Simulation summary

compound & symmetry & system & functional & remark & result & experiment \\
\hline
BaFe2P2O8 & No. 2 & +2.4% uniaxial strain along [010] & PBE & - & maximum atom-resolved spin moment 3.579 μ_B; strain-induced change in total energy 0.086 meV/atom; longitudinal stress in uniaxial tension (+) or compression (−) 0.449 GPa & unstrained BaFe2P2O8 (R-3): ordered moment 5 μB (for Fe, powder neutron diffraction) \\
W2VN3 & C2/m & - & PBEsol & doubtful & maximum atom-resolved spin moment 1.363 μ_B & - \\
ScV3CdO8 & No. 36 & - & r2SCAN & - & maximum atom-resolved spin moment 1.740 μ_B & - \\
MnSe & No. 166 & +2% biaxial strain in the (0001) plane & HSE06 & - & maximum atom-resolved spin moment 4.477 μ_B & - \\
MnZnS2 & No. 8 & -0.5% biaxial strain in the (001) plane & PBEsol & - & maximum atom-resolved spin moment 4.562 μ_B & - \\
CsCrF3 & C2/m & - & PBE & - & maximum atom-resolved spin moment 3.993 μ_B & - \\
Li3Fe3TeO8 & No. 166 & - & PBEsol & - & maximum atom-resolved spin moment 3.743 μ_B & - \\
CdMnTe2 & No. 6 & - & r2SCAN & - & maximum atom-resolved spin moment 4.382 μ_B & - \\
YFeO3 & No. 161 & - & PBEsol+U & - & maximum atom-resolved spin moment 3.829 μ_B & - \\
La2OsCo3 & No. 194 & - & PBE & - & maximum atom-resolved spin moment 0.000 μ_B & - \\
AgMnO2 & Cmcm & +3% biaxial strain in the (001) plane, other dimensions held & PBEsol & - & maximum atom-resolved spin moment 3.656 μ_B; strain-induced change in total energy 15.43 meV/atom; mean in-plane stress σ_∥ (positive = tensile) 6.833 GPa & - \\
SnGeRhVTe6 & - & sheet, +2.4% biaxial strain in its plane & PBEsol+U & - & maximum atom-resolved spin moment 2.153 μ_B & - \\
NiZrF6 & No. 225 & - & PBEsol & - & maximum atom-resolved spin moment 1.695 μ_B & - \\
KNaFeF4 & No. 107 & -1% uniaxial strain along [001] & PBEsol & - & maximum atom-resolved spin moment 3.226 μ_B; strain-induced change in total energy 0.345 meV/atom; longitudinal stress in uniaxial tension (+) or compression (−) -0.778 GPa & - \\
CoTl2O4 & No. 63 & - & r2SCAN & - & maximum atom-resolved spin moment 2.660 μ_B & - \\
V2PBr & No. 38 & - & r2SCAN & - & maximum atom-resolved spin moment 1.958 μ_B & - \\
Na6Cr2O7 & No. 7 & - & PBE+U & - & maximum atom-resolved spin moment 2.000 μ_B & - \\
Mn2BiCl & No. 156 & at 1.5 GPa & revPBE & - & maximum atom-resolved spin moment 3.970 μ_B & - \\
NdOCl & No. 67 & +1% uniaxial strain along [100] & PBE & - & maximum atom-resolved spin moment 2.826 μ_B; strain-induced change in total energy 0.602 meV/atom; longitudinal stress in uniaxial tension (+) or compression (−) 1.130 GPa & - \\
Sr4Mg3FeF16 & No. 8 & - & r2SCAN & - & maximum atom-resolved spin moment 3.700 μ_B & - \\
Ba3Nb2VO9 & No. 164 & - & PBE+U & - & maximum atom-resolved spin moment 2.470 μ_B & - \\
BaFe3Mn4O12 & No. 204 & - & r2SCAN & - & maximum atom-resolved spin moment 4.020 μ_B & - \\
Ag2ZnCrF7 & No. 74 & - & r2SCAN & - & maximum atom-resolved spin moment 2.880 μ_B & - \\
cubic perovskite KNiF3 & - & +1.5% biaxial strain in the (001) plane & LDA+U & not the ground state & maximum atom-resolved spin moment 1.872 μ_B; strain-induced change in total energy 2.812 meV/atom; mean in-plane stress σ_∥ (positive = tensile) 3.047 GPa & unstrained KNiF3 (cubic, Pm-3m): ordered moment 2.2 μB (for Ni, 4.2 K) \\